Simulation summary

Crystal, Symmetry, Case, Functional, Remark, Result, lab value
cubic Cd1 Ga4 Mg1 O8, #216, -, WC, -, electron band mass 0.22 m_0, -
orthorhombic B2 Fe1 Ir2 Mo1, #31, under biaxial strain of +2% in the (010) plane, DFT (PBEsol), -, DOS within ~0.4 eV of E_F 0.633 states/eV per atom; spin polarisation of the electronic states near the Fermi level -11.07 %; highest spin moment of any atom 2.260 μB; strain energy E_s 9.393 meV atom⁻¹; direction-averaged in-plane stress σ_ip (positive for tension) 6.486 GPa, -
hexagonal elemental tin (Sn), #194, -, WC, doubtful, DOS within ~0.2 eV of E_F 0.064 states/eV per atom, -
hexagonal N1 Re3, #187, under biaxial strain of +3% in the (11-20) plane, DFT (PBEsol), -, unit-cell parameter a 2.857 Å; c 7.321 Å; ρ 18.86 g/cm^3; average nearest-neighbor distance ⟨d_NN⟩ 2.311 Å; shortest N–neighbor distance in the first coordination shell 2.169 Å; largest N–ligand distance in the first coordination shell 2.205 Å, "unstrained N1 Re3 (P-6m2): a = 2.811, c = 7.154 Å"
In2TeSe, -, "sheet, +2% uniaxial strain in its plane, at right angles to a shortest lattice vector, other dimensions held", r2SCAN meta-GGA, doubtful, VBM depth below vacuum 5.71 eV, -
Y5Ga2N7, R3m, -, PET-OMat-S (machine-learned potential), -, mean atomic volume 16.6 Å3/atom, -
rhombohedral zinc monoxide (ZnO), #166, with the lattice vectors of NiO, SevenNet-l3i5 (machine-learned potential), -, highest Γ-point phonon frequency of the simulation cell 516.1 1/cm, -
InGa2Al3N6, P3m1, -2.4% biaxial strain in the (10-10) plane, r2SCAN meta-GGA, -, static relative permittivity 9.1, -
Ge2ZrTiO6, I4mm, -, revPBE, -, calculated energy band gap 1.77 eV, -
trigonal silicon(IV) oxide (SiO2), #152, under biaxial strain of +2.4% in the (0001) plane, DFT-LDA, -, minimum optical phonon frequency ω_min at the Γ point (imaginary modes negative) 116.4 1/cm; average ε_∞ 2.469; mean long-wavelength refractive index 1.571; optical anisotropy Δn (n_e − n_o) 0.002, "unstrained SiO2 (quartz, P3121): refractive index = 1.544 (at 589 nm, birefringent), size of the birefringence = 0.0091 (single crystal, at 589 nm, positive uniaxial); unstrained SiO2 (α-quartz, P3121): electronic permittivity = 2.4"
GaI3, -, "sheet, on the lattice of InI3", r2SCAN meta-GGA, -, minimum optical phonon frequency ω_min at the Γ point (imaginary modes negative) -40.71 1/cm, -
trigonal Ca1 Mg1 Te2, #156, under biaxial strain of +1.2% in the (0001) plane, GW (G0W0@PBE), -, calculated E_g^dir 3.442 eV, -